monoclinic HfSe2I2 (No. 12) by evGW0@r2SCAN → theoretical band gap 2.64 eV
rhombohedral Na2SiSeO6 (No. 146), +2.25% (11-20) biaxial strain by GW (G0W0 from r2SCAN) → theoretical band gap 5.74 eV
rhombohedral TaS2H (No. 160) by SCAN → theoretical band gap 2.30 eV
NaAg4Cl5 (I4/mmm), -0.75% uniaxial strain along [001] by hybrid DFT (HSE06) → theoretical band gap 2.70 eV
tetragonal Sc3CoNiPt (No. 139) by HISS → theoretical band gap 0.00 eV
α-BaHfP2O8, [001] axis strained by +1.5%, remaining dimensions unchanged by hybrid DFT (HSE06) → theoretical band gap 6.77 eV
tetragonal Cd5OS4 (No. 119) by hybrid DFT (HSE06) → theoretical band gap 1.76 eV
gamma-TiCu (P4/nmm) by DFT (r2SCAN) → theoretical band gap 0.00 eV
rhombohedral PdCo3GeSi3 (No. 146) by hybrid DFT (HSE06) → theoretical band gap 0.00 eV
ZrTa2W3 (P2/m), on the lattice of TiTa2W3 by DFT (PBEsol) → theoretical band gap 0.00 eV
orthorhombic CuS2Cl (No. 20) by rVV10 → theoretical band gap 0.72 eV
rhombohedral ordered Mg0.5Zn0.5O (No. 166), [0001] axis strained uniaxially by +0.8% by hybrid DFT (HSE06) → theoretical band gap 4.01 eV [experiment: Mg0.5Zn0.5O (alloy, P63mc): band gap = 4.5 eV (film)]